DFT results

As measured, PbTiO3 (P4mm) has a volume of 12.67 Å³/atom (158 K, diffraction). Calculations on macedonite (PTO) with GGA-PBEsol yield a volume per atom of 12.5 Å^3/atom.
With MACE-MPA-0 (machine-learned potential), we obtain for europium silver gallium germanide (EuAg2GaGe) (I4mm) a Hill shear modulus of 24.03 GPa, a Hill Young's modulus E_H of 63.37 GPa, a C11 of 87.39 GPa, a C12 of 35.22 GPa, a C13 of 49.22 GPa and a C33 of 83.66 GPa.
In experiments on Mo3Pt (Pm-3n), the volume is 15.50 Å³/atom (diffraction). Calculations on intermetallic Mo3Pt (P2/m) with GGA-PBEsol yield a volume per atom of 15.2 Å^3/atom.
With PET-OMat-S (machine-learned potential), we obtain for WZn7 (Fm-3m) a Hill shear modulus of 55.82 GPa, a Hill Young's modulus E_H of 144.5 GPa, a C11 of 167.3 GPa, a C12 of 92.11 GPa, a C44 of 72.73 GPa and a Poisson's ratio (Hill) of 0.294.
With r²SCAN, we obtain for Mg6O3SSe2 (P1) (P = 3 GPa) (remark: without LO-TO splitting) a highest phonon wavenumber at q = 0 (without LO–TO splitting) of 622 cm⁻¹.
With MACE-MPA-0 (machine-learned potential), we obtain for intermetallic Nb4TaMo (P-3m1) a lowest optical phonon frequency at Γ (imaginary shown as negative) of 123.6 cm⁻¹.
With HISS, we obtain for In3AlN3Sb (P3m1) a calculated band gap E_g of 0.00 eV.
With GGA-PBEsol, we obtain for Cd2GeSe4 (I-42m) (+1.6% equibiaxial strain in (001)) a volume per atom of 27.9 Å^3/atom.
Calculations on AgCuInSe4Tl (I-4) with r²SCAN yield a heat of formation of -0.41 eV/atom.
With HISS+SOC, we obtain for lead calcium tin telluride (Pb2CaSnTe4) (P2/m) a calculated minimum vertical band gap of 0.172 eV.
In experiments on TeO2 (P41212), the formation enthalpy is -77.3 kcal/mol (298 K). Calculations on tellurium dioxide (TeO2) (C2) with GGA-PBEsol yield a heat of formation of -1.02 eV/atom.
Calculations on RbSbTe2 (R3m) with PET-MAD-S 1.6 (machine-learned potential) yield a C44 of 15.97 GPa, a Poisson's ratio (Hill) of 0.282, a v_L (polycrystal) of 2.894 km s⁻¹, a polycrystalline transverse sound velocity of 1.596 km s⁻¹ and a Debye temperature from elastic constants of 157.5 K.
With HSE, we obtain for Cd2S5SeZn4 (R3m) a heat of formation of -0.87 eV/atom.
Calculations on MgSc3C (Pm-3m) with GGA-PBEsol yield a bulk modulus B of 89 GPa.
Calculations on Al2As4BGa (R3m) with r²SCAN yield a heat of formation of -0.30 eV/atom.
With DFT-LDA, we obtain for Pb2Se2SnTe (P3m1) a heat of formation of -0.44 eV/atom.
Calculations on lead tin telluride (PbSnTe2) (R3m) (+2.4% strain along [1-100], no Poisson relaxation) with DFT-LDA (remark: doubtful: the gap is so narrow that the bands may be crossed or inverted) yield a calculated band gap E_g of 0.13 eV.
Calculations on gallium tantalate (GaTaO4) (Cmmm) (uniaxially strained by +1% along [100]) with PET-MAD-S 1.6 (machine-learned potential) yield a strain-induced change in total energy of 1.785 meV per atom and a stress along the uniaxial loading direction (positive for tension) of 5.240 GPa.
Calculations on ordered Zr3ZnAl0.5In1.5 (I4mm) (fixed Ti6Zn2AlIn3 cell) with PET-OMAD-S (machine-learned potential) yield a lowest optical phonon frequency at Γ (imaginary shown as negative) of 101.5 cm⁻¹.
With r²SCAN, we obtain for aluminum indium nitride (AlIn5N6) (R3) a volume per atom of 14.6 Å^3/atom.
Calculations on zirconium tantalum titanium germanide (ZrTaTi2Ge2) (P4mm) with r²SCAN yield a ρ_calc of 8.323 g cm⁻³, a mean nearest-neighbour distance of 2.681 Å, an a-axis length of 3.722 Å, a lattice constant c of 7.391 Å and a mean bond length between the Ti site and its 8 nearest neighbours of 2.653 Å.
Calculations on AlIn3Si2S2 (C2) with PET-MAD-S 1.6 (machine-learned potential) yield a polycrystalline transverse sound velocity of 2.486 km s⁻¹ and a Debye temperature from elastic constants of 281.1 K.
Calculations on intermetallic Y2PtCu (Amm2) with GGA-PBEsol yield a room-temperature resistivity of 19.5 μΩ·cm.
Calculations on intermetallic La2Ni2Al (Immm) with AM05 yield a N(E) within ~0.2 eV of E_F of 0.814 states/eV per atom.